DFT results

r2SCAN+rVV10 gives C6H8N6 [#15] a V/N of 8.6 Å³/atom. In experiments on it, the volume is 9.93 Å³/atom (223 K, diffraction).
r2SCAN meta-GGA predicts that Zr2TaRu5B2 [#127] has a V/N of 13.8 Å³/atom.
r2SCAN+rVV10 gives Ta3Te2Se4 [P3m1] a V/N of 24.8 Å³/atom.
r2SCAN meta-GGA predicts that Cs2RbGaF6 [#225] has a V/N of 19.2 Å³/atom.
r2SCAN meta-GGA gives BaFeGe2 [#12] a V/N of 23.2 Å³/atom.
r2SCAN meta-GGA predicts that Mg2NiZn3 [#166] has a V/N of 14.9 Å³/atom.
r2SCAN meta-GGA predicts that Ca3Ag2In4 [#12] has a V/N of 25.6 Å³/atom.
r2SCAN meta-GGA gives Ti6ZnIn5 [#65] a V/N of 18.6 Å³/atom.